Calculated properties

Crystal  Space group  System  Functional  Remark  Highest optical phonon frequency at Γ [cm^-1]  observed
NbSnS4  P-6m2  -  rVV10  without LO-TO splitting  354  -
Hg1 Pb5 Te6  #187  -  MACE-MPA-0 (machine-learned potential)  without LO-TO splitting  111  -
B2 RuAl  #221  -  DFT-PBE  without LO-TO splitting  308  -
Al2 As1 P1  #160  -  DFT (LDA)  without LO-TO splitting  427  -
Al1 In1 N2  #26  -  DFT-PBEsol  without LO-TO splitting  708  -
C  #227  +3% biaxial strain in the (110) plane, other dimensions held  GFN1-xTB (tight binding)  without LO-TO splitting  1276  unstrained C (diamond, Fd-3m): highest zone-centre phonon = 1332 cm⁻¹ (single crystal, T2g, Raman)
Sb2 Se2 Te1  #166  +3% biaxial strain in the (0001) plane, other dimensions held  PBE+D3(BJ)  without LO-TO splitting  178  -
alpha-Ti  -  +3.6% shear strain between [0001] and [1-100]  GFN1-xTB (tight binding)  without LO-TO splitting  305  -
Nb1 P1  #187  -  DFT-PBE  without LO-TO splitting  361  Nb1 P1 (non-centrosymmetric body-centred tetragonal (NbAs type), I41md): highest zone-centre phonon = 389.2 cm⁻¹ (single crystal, 300 K, polarized micro-Raman)
Hg2 Se1 Te6 Zn5  #44  -  Stillinger-Weber (force field)  without LO-TO splitting  300  -
Cd2SeS  P-4m2  +1% uniaxial strain along [100]  CHGNet 0.3.0+D3(BJ) (machine-learned potential)  without LO-TO splitting  227  -
Ge2 Ni3 Ru1 Si2  #6  -  MACE-MPA-0 (machine-learned potential)  without LO-TO splitting  349  -